{"formula": "cubic WTiK2O6", "sg": "Fm-3m", "xc": "HSE06", "theoretical direct band gap [eV]": 2.58}
{"formula": "rhombohedral USrBa2O6", "sg": "R-3", "xc": "HSE06", "theoretical direct band gap [eV]": 4.22}
{"formula": "Bi4SI2", "sg": "C2/m", "xc": "HSE06", "theoretical direct band gap [eV]": 0.42}
{"formula": "tetragonal BeKP", "sg": "P4/nmm", "xc": "HSE06", "theoretical direct band gap [eV]": 1.84, "calculated density [g cm⁻³]": 2.19, "decomposition energy (negative if stable) [meV/atom]": 83}
{"formula": "rhombohedral Cd5Cu3Cs4Sb15", "sg": "R3", "xc": "HSE06", "theoretical direct band gap [eV]": 1.08}
{"formula": "orthorhombic CuSm2RbS4", "sg": "Cmcm", "xc": "HSE06", "remark": "4f levels left out", "theoretical direct band gap [eV]": 1.94}
{"formula": "SbTeI", "sg": "R3m", "measured": "SbTeI (Pnma): density = 5.96 g/cm³ (298 K, X-ray)", "xc": "HSE06+D3", "theoretical direct band gap [eV]": 1.05, "calculated density [g cm⁻³]": 6.14, "decomposition energy (negative if stable) [meV/atom]": 21}
{"formula": "rhombohedral NbNaN2", "sg": "R-3m", "xc": "r²SCANh", "theoretical direct band gap [eV]": 2.19, "calculated density [g cm⁻³]": 5.05}
{"formula": "tetragonal CsHS", "sg": "P4/nmm", "xc": "HSE06", "theoretical direct band gap [eV]": 4.18}
{"formula": "tetragonal Pd2SeI2", "sg": "I-4m2", "xc": "HSE06", "theoretical direct band gap [eV]": 1.48}
{"formula": "orthorhombic AuAgSe", "sg": "Cmcm", "xc": "HSE06", "theoretical direct band gap [eV]": 1.29, "calculated density [g cm⁻³]": 8.54}
{"formula": "tetragonal CrCa3N4", "sg": "P-42_1c", "xc": "HSE06", "theoretical direct band gap [eV]": 2.16}
{"formula": "triclinic Li3Ge4Cl11", "sg": "P-1", "xc": "HSE06", "theoretical direct band gap [eV]": 3.57}
{"formula": "monoclinic BiBr", "sg": "C2/m", "xc": "HSE06", "theoretical direct band gap [eV]": 1.26}
{"formula": "Cu3TaTe4", "sg": "P-43m", "xc": "HSE06", "theoretical direct band gap [eV]": 2.25, "theoretical band gap including spin-orbit coupling [eV]": 1.60}
{"formula": "monoclinic SnSrS2", "sg": "Pm", "xc": "HSE06", "theoretical direct band gap [eV]": 0.97}
{"formula": "Ca2SbI", "sg": "I41/amd", "xc": "HSE06", "theoretical direct band gap [eV]": 1.77}
{"formula": "monoclinic Ti2BaO5", "sg": "C2/m", "xc": "HSE06", "theoretical direct band gap [eV]": 3.91}
{"formula": "orthorhombic Zn3Li2O4", "sg": "Pmm2", "xc": "HSE06", "theoretical direct band gap [eV]": 3.18, "calculated density [g cm⁻³]": 4.60, "decomposition energy (negative if stable) [meV/atom]": 58}
{"formula": "GeSiO4", "sg": "I-4", "xc": "HSE06", "theoretical direct band gap [eV]": 6.81, "calculated density [g cm⁻³]": 2.89, "decomposition energy (negative if stable) [meV/atom]": 15}
{"formula": "RbInTe2", "sg": "I4/mcm", "xc": "HSE06", "theoretical direct band gap [eV]": 2.17}
{"formula": "Li3BaCd2P3", "sg": "R3m", "xc": "HSE06", "theoretical direct band gap [eV]": 1.38}
{"formula": "WSF4", "sg": "I4mm", "xc": "HSE06", "theoretical direct band gap [eV]": 4.73}
{"formula": "rocksalt CuCl", "measured": "CuCl (F-43m): band gap = 3.4 eV (direct); CuCl (cubic, F-43m): density = 4.14 g/cm³ (298 K)", "xc": "B3LYP", "theoretical direct band gap [eV]": 3.93, "calculated density [g cm⁻³]": 4.51}
{"formula": "monoclinic BiSI", "sg": "C2/m", "measured": "BiSI (Pnma): smallest direct gap = 1.63 eV (room-temperature photoluminescence peak)", "xc": "r²SCAN+D3", "theoretical direct band gap [eV]": 1.95}
{"formula": "triclinic TaSnKS5", "sg": "P1", "xc": "HSE06", "theoretical direct band gap [eV]": 2.30, "theoretical band gap including spin-orbit coupling [eV]": 2.26}
{"formula": "TeO3", "sg": "R-3c", "measured": "density = 5.1 g/cm³", "xc": "HSE06", "theoretical direct band gap [eV]": 3.01, "calculated density [g cm⁻³]": 6.32, "decomposition energy (negative if stable) [meV/atom]": -15}
{"formula": "rhombohedral AlBe2AgS4", "sg": "R3m", "xc": "PBEsol", "theoretical direct band gap [eV]": 2.47}
{"formula": "tetragonal AuCsS2", "sg": "P4/mbm", "xc": "HSE06", "theoretical direct band gap [eV]": 2.46}
{"formula": "LuSiB3O8", "sg": "P21/c", "xc": "HSE06", "theoretical direct band gap [eV]": 7.63}
{"formula": "chalcopyrite-type CuPN2", "xc": "HSE06", "theoretical direct band gap [eV]": 3.64}
{"formula": "orthorhombic GaCl", "sg": "Cmcm", "xc": "HSE06", "theoretical direct band gap [eV]": 2.27}